Calculations on Bi$_4$La$_5$Sb in I4/m with r2SCAN yield an a of 10.49 Å, a unit-cell edge length c of 6.638 Å, a density ρ of 7.505 g/cc, an avg. NN distance r$_{NN}$ of 3.304 Å, a min. La–1NN distance of 3.291 Å and a maximum distance from La to its first-shell neighbors of 3.339 Å.

Calculations on HfPtS$_8$Sn$_2$ in P3m1 (+2.4% isotropic strain within the (0001) plane) with HSE06 yield a calculated direct band gap of 2.140 eV and a 50th-percentile optical transition energy of 5.295 eV.

Measurements on CuCNS (Pbca) find a volume of 16.53 Å³/atom (diffraction). With HSE06, we obtain for β-CuCNS in R3m a volume of 18.0 Å³/atom.

Calculations on Ba$_4$ClSbTe$_2$ in I4/mmm with SG4 yield a bulk modulus of 28 GPa.